Calculated properties

formula, symmetry, system, method, remark, result, experimental value
rock-salt ClK, -, -, PBE, -, theoretical smallest direct gap 5.266 eV, "band gap = 8.7 eV (rock salt, mostly low-temperature values)"
VMn, Pm-3m, -, PBEsol, -, volume 11.4 Å³ per atom, volume = 12.19 Å³/atom (diffraction)
BeO2Zn, P3m1, -, MACE-MPA-0 (machine-learned potential), -, formation energy -2.06 eV per atom, -
In3GaAlAs5, Cm, -, PBEsol, -, theoretical band gap 0.00 eV, -
ordered Hf0.5Zr0.5, P-6m2, -, r2SCAN, -, density of states within about 0.2 eV of the Fermi level 0.743 states/eV per atom; mean Fermi velocity 3.873 10⁵ m/s, -
Ge4Ni2PdPt, Pm, "biaxially strained by +2.4% in the (001) plane, cell otherwise fixed", PBEsol, -, theoretical band gap 0.00 eV, -
Co3Fe2Ni3, P-4m2, -, PET-OMat-S (machine-learned potential), -, shear modulus (Hill average) 87.08 GPa; Young's modulus (Hill average) 224.1 GPa; elastic constant C11 235.8 GPa; elastic constant C12 135.6 GPa; elastic constant C13 149.4 GPa; elastic constant C33 237.7 GPa, -
ordered In0.5Ga0.5P0.5Sb0.5, R3m, fixed InGaAsSb cell, PBEsol, -, lowest optical phonon at the zone centre (negative if imaginary) 50.74 cm⁻¹, -
Mn2Ni4ZnSi, R-3m, on the lattice of Mn2Ni4HgSi, PBEsol, -, net magnetic moment 1.03 μB per atom, -
AgCo, P3m1, "spin-polarized, FM", PBEsol, -, net magnetic moment 0.82 μB per atom, -
BaZr3O6, P4/mmm, -, PBEsol, -, volume 13.9 Å³ per atom, -
C2MoSi, P3m1, uniaxial [0001] strain of +1.5%, PBEsol, -, volume 11.6 Å³ per atom, -
CoFeNi, Imm2, -, LDA, -, volume 10.2 Å³ per atom, -
PbO, Pmn21, +0.8% biaxial strain in the (010) plane, LDA, doubtful, lowest optical phonon at the zone centre (negative if imaginary) 50.44 cm⁻¹, -
AsIn3P2, P3m1, -, LDA, -, formation energy -0.22 eV per atom, -
As2Ni, C2/c, "[001] axis strained by +3%, remaining dimensions unchanged", PBE, without LO-TO splitting, highest zone-center phonon frequency 288 cm⁻¹, -